Relaxed structures from a DFT study of HfS2 (P-3m1) with P on 5.56% of the S sites (1.7×10²¹ cm⁻³); bulk layered crystal, periodic array of neutral dopants, at the undoped r2SCAN+rVV10 lattice

They can include metastable forms, forms that only their symmetry keeps from distorting, and reference structures, such as a clean host or a free molecule. Many lattices were held, and may come from another functional.

A doped cell (Hf9PS17), relaxed in r2SCAN+rVV10 on the undoped crystal's lattice:
{"group": "R3m", "cell": {"a": 10.891, "c": 17.64}, "sites": [["Hf", "9b", 0.2209, 0.1104, 0.1099], ["Hf", "9b", 0.2219, 0.1109, 0.4443], ["Hf", "9b", 0.2221, 0.4443, 0.4446], ["P", "3a", 0, 0, 0.0258], ["S", "3a", 0, 0, 0.3629], ["S", "3a", 0, 0, 0.6968], ["S", "9b", 0.1108, 0.2215, 0.8595], ["S", "9b", 0.1109, 0.2219, 0.526], ["S", "9b", 0.1111, 0.2222, 0.1918], ["S", "18c", 0.0006, 0.335, 0.0297]]}
